Calculations on BaV2O6·H2O (space group P212121) (geometry: r2SCAN) with r2SCAN+DMFT at 600 K, paramagnetic yield a calculated band gap of 4.40 eV.
With GGA-PBE, we obtain for B2 HfCo a lattice constant a of 3.159 Å. As measured, it has a = 3.164 Å (diffraction).
Calculations on NaSi3BO8 (space group P-1) with PBE0 yield a bulk modulus of 73 GPa. Experiment gives it a bulk modulus of 69 GPa (reedmergnerite, single crystal, high-pressure X-ray diffraction).
Calculations on barium manganese arsenide (space group I4/mmm) with AM05 yield a formation energy of -0.61 eV/atom.